First-principles data

Formula  Space group  System  Theory  Remark  Result  lab value
Li$_{3}$Zn$_{2}$F$_{7}$  Cmc2$_{1}$  -  HSE06  -  calculated bandgap 6.99 eV  -
CuAlSnS4  Imma  -  r2SCAN  -  phonon thermal conductivity κ$_{ph}$ in the direction where it is highest, from the Boltzmann equation with r2SCAN at 300 K 6.59 W m⁻¹ K⁻¹  -
NaSrLaBr$_{6}$  P3  wavelength: 193, thickness: 1000, diameter: 30, bias: 2, gap: HSE06, bands: hse06  HSE06, with r²SCAN's spin-orbit correction  -  calculated photodiode band gap 4.97 eV  -
TmCr$_{4}$Al$_{8}$  I4/mmm  -  r2SCAN  -  plasma frequency anisotropy ω$_{p}$,mid/ω$_{p}$,max along the principal axes 1; fraction of incident solar radiation absorbed by a flat surface 45 %; light transmittance τ$_{v}$ of a layer of thickness 200 nm under daylight illumination 0.00 %; plasmonic quality factor −ε$_{1}$/ε$_{2}$ at 555 nm 0.00; 555 nm reflectivity 51 %; variation of reflectance R with polarisation at 555 nm 2 points  -
BaTeO$_{3}$  P2$_{1}$/m  -  r2SCAN  -  ε$_{∞}$ (r2SCAN) 3.72  -
MnCrTi(PO$_{4}$)$_{3}$  R3c  -  Boltzmann equation in r²SCAN+U  without scattering by spins  ratio of the largest to the smallest principal lattice thermal conductivity at 300 K in r2SCAN with a Hubbard U correction 1.15; lattice thermal conductivity κ$_{l}$ along the lowest-conductivity direction, calculated with r²SCAN+U at 300 K 2.74 W m⁻¹ K⁻¹; Tr(κ$_{ph}$)/3 at 300 K from the phonon Boltzmann equation at the r2SCAN+U level 3.01 W m⁻¹ K⁻¹  -
Rb$_{2}$SbF$_{5}$  Cmcm  -  HSE06  -  V/N 20.1 A^3/atom  -
LuRu$_{2}$Si$_{2}$  I4/mmm  -  r2SCAN  -  blueshift of the highest-frequency Raman-active mode under 1% linear compression 31.4 cm⁻¹  -
CaUO$_{4}$  R$\bar{3}$m  -  HSE06  -  E$_{form}$ -3.38 eV/atom  formation enthalpy = -478.4 kcal/mol (298 K)
K2Zn3SiAs4  C222  temperature: 300, grain: 50, mass of: K, mass: 4.0  Boltzmann equation in r²SCAN, with K's mass set to 4  -  κ$_{l}$,avg (300 K, BTE, r2SCAN, mass of one element modified) 2.16 W m⁻¹ K⁻¹; phonon thermal conductivity κ$_{ph}$ in the highest-κ direction at 300 K, from the Boltzmann equation with r2SCAN and a modified mass for one element 2.74 W m⁻¹ K⁻¹; κ$_{lat}$ along the lowest-conductivity axis (T = 300 K, BTE, r²SCAN, mass of one atomic species changed) 1.02 W m⁻¹ K⁻¹; lattice thermal conductivity anisotropy κ$_{max}$/κ$_{min}$ at 300 K with one element's mass changed (BTE, r2SCAN) 2.69; isotopically pure average lattice thermal conductivity at 300 K (r2SCAN, BTE, one element's mass changed) 2.16 W m⁻¹ K⁻¹; average frequency-normalised phonon broadening at 300 K from Boltzmann transport in r2SCAN with a modified mass for one element 4.46 %  -
Ta3NbSe2  P4mm  -  r²SCAN+rVV10  -  bulk modulus B$_{0}$ 86 GPa  -
Ho$_{2}$Mg  Cmcm  -  r²SCAN+rVV10  -  average interband ε$_{2}$ from 800 to 2500 nm 31.9; average C$_{abs}$/V of a small sphere in water (λ = 700–1350 nm) 6.1 μm² per μm³; average C$_{abs}$/V of a small sphere in water (λ = 400–700 nm) 16.5 μm² per μm³  -
orthorhombic Sr$_{2}$Si  -  -  Boltzmann equation in r²SCAN  -  coherence fraction κ$_{C}$/(κ$_{P}$ + κ$_{C}$) at 300 K from r2SCAN BTE calculations 9.00 %; anisotropy factor κ$_{lat}$(max)/κ$_{lat}$(min) at T = 300 K from the BTE with the r2SCAN meta-GGA 1.19; smallest principal value of the lattice thermal conductivity tensor at 300 K from the Boltzmann transport equation with r²SCAN 1.39 W m⁻¹ K⁻¹; average phonon linewidth-to-frequency ratio at 300 K from the Boltzmann transport equation with r2SCAN 2.20 %; average lattice thermal conductivity at 300 K from the Boltzmann transport equation with r2SCAN 1.52 W m⁻¹ K⁻¹  -
Al$_{2}$VO$_{5}$  C2/c  temperature: 300  Boltzmann equation in r²SCAN+U  -  mean fractional phonon linewidth ⟨Γ/ω⟩ at T = 300 K from r²SCAN+U 1.3 %; κ$_{C}$/(κ$_{P}$ + κ$_{C}$) at T = 300 K (r2SCAN+U phonon BTE) 4.45 %  -
CaRh$_{2}$O$_{4}$  Pnma  -  r²SCAN0  -  E$_{form}$ -1.82 eV/atom  -
BiSbTeSe$_{2}$  R3m  -  HSE06  -  calculated bandgap 0.62 eV  BiSbTeSe2 (tetradymite solid solution, R-3m): band gap = 0.3 eV (77 K, scanning tunneling spectroscopy)
wurtzite MgSe  P63mc  temperature: 300, mass of: Se, mass: 127.6  Boltzmann equation in the hybrid HSE06, with Se's mass set to 127.6  -  wave-like tunneling fraction of κ$_{L}$ at 300 K from the HSE06 Boltzmann transport equation with one element's atomic mass altered 0.17 %; proportion of heat-carrying phonon scattering due to 4-phonon interactions at 300 K (Peierls-Boltzmann equation, HSE06 hybrid functional, one element assigned a different mass) 17.5 %; 50% heat accumulation mean free path Λ$_{50}$ at 300 K from the Boltzmann transport equation (HSE06, mass substitution on one element) 90.5 nm; a-axis phonon thermal conductivity κ$_{ph}$ at T = 300 K from HSE06 Boltzmann transport with one element's mass artificially changed 20.15 W m⁻¹ K⁻¹; b-axis lattice thermal conductivity κ$_{lat}$ at 300 K with mass substitution on one element (HSE06, phonon BTE) 20.15 W m⁻¹ K⁻¹; c-axis κ$_{L}$ at 300 K (HSE06, phonon BTE, one element's mass modified) 24.88 W m⁻¹ K⁻¹  -
Cd$_{3}$PCl$_{3}$  Pm  -  TASK  -  calculated TASK lowest direct band gap minus fundamental band gap 0.00 eV  -
Th3P4-type La$_{3}$Te$_{4}$  -  -  PBEsol  -  calculated bandgap 0.00 eV  -
CoPt$_{3}$Bi$_{8}$  P2/m  (10$\bar{4}$) facet, no spin  r²SCAN+rVV10  -  E$_{surf}$ 0.94 J m-2  -
ScTi$_{2}$Sn  Cmcm  -  r2SCAN  -  plasma frequency anisotropy ω$_{p}$,mid/ω$_{p}$,max along the principal axes 0.68; fraction of incident solar radiation absorbed by a flat surface 44 %; light transmittance τ$_{v}$ of a layer of thickness 10 nm under daylight illumination 21 %; plasmonic quality factor −ε$_{1}$/ε$_{2}$ at 633 nm 0.00; 633 nm reflectivity 56 %; variation of reflectance R with polarisation at 633 nm 9 points  -
Ca$_{2}$NbO$_{4}$  Pbam  -  r2SCAN  -  magnetic moment per atom 0.00 μB per atom  -
TiV2O4  Fd-3m  temperature: 300, mass of: Ti, mass: 178.5  Boltzmann equation in r²SCAN+U, with Ti's mass set to 178.5  -  mean relative phonon linewidth at 300 K (BTE, r2SCAN+U, one element's mass changed) 0.81 %; coherence fraction κ$_{C}$/κ$_{L}$ at 300 K (r2SCAN+U, BTE, one element's mass changed) 1.50 %; ratio of four-phonon to total scattering for heat-transporting modes at T = 300 K in an r2SCAN+U BTE calculation with the mass of one atomic species altered 5.2 %; phonon mean free path at 50% cumulative lattice thermal conductivity at 300 K (BTE, r2SCAN+U, one element's mass changed) 158.9 nm  -
Sr$_{4}$Nb$_{3}$O$_{10}$  I4/mmm  -  r2SCAN  -  magnetic moment per atom 0.00 μB per atom  -
Hf$_{3}$N$_{4}$  Pnma  -  r²SCAN+rVV10  -  calculated direct band gap 0.23 eV  Hf3N4 (cubic (c-Hf3N4), I-43d): band gap = 1.8 eV
Fe$_{7}$Ni$_{5}$  P4/mmm  -  r2SCAN  -  V/N 11.3 A^3/atom  -
V$_{5}$C$_{2}$  C2/c  (310) facet  r2SCAN  -  work function φ 4.03 eV  -
Ti$_{3}$Mn  Fm$\bar{3}$m  -  r²SCAN+rVV10  -  crystallographic density D$_{x}$ 5.05 g/cc; formation energy with respect to competing phases 7 meV/atom; atomization energy per atom 4.62 eV/atom; density of states at the Fermi energy 0.93 per eV per atom  -
Heusler Ni$_{2}$MnSb  -  -  r2SCAN  -  V/N 13.7 A^3/atom  volume = 13.50 Å³/atom (diffraction)
Ti$_{3}$Sn$_{2}$O$_{10}$  Cmm2  -  r²SCAN, of the electrons alone, at long wavelengths  -  birefringence δ 0.187; RI 2.366  -
KCrV$_{2}$O$_{7}$  P2/c  -  r²SCAN+U  -  phonon mean free path at 50% cumulative lattice thermal conductivity at 300 K (BTE, r2SCAN+U) 18.7 nm; four-phonon scattering fraction for heat-carrying modes at 300 K from the Boltzmann transport equation with r2SCAN+U 12.3 %  -
Magnéli phase V$_{5}$O$_{9}$  -  -  r2SCAN  -  bulk modulus B$_{0}$ 213 GPa  -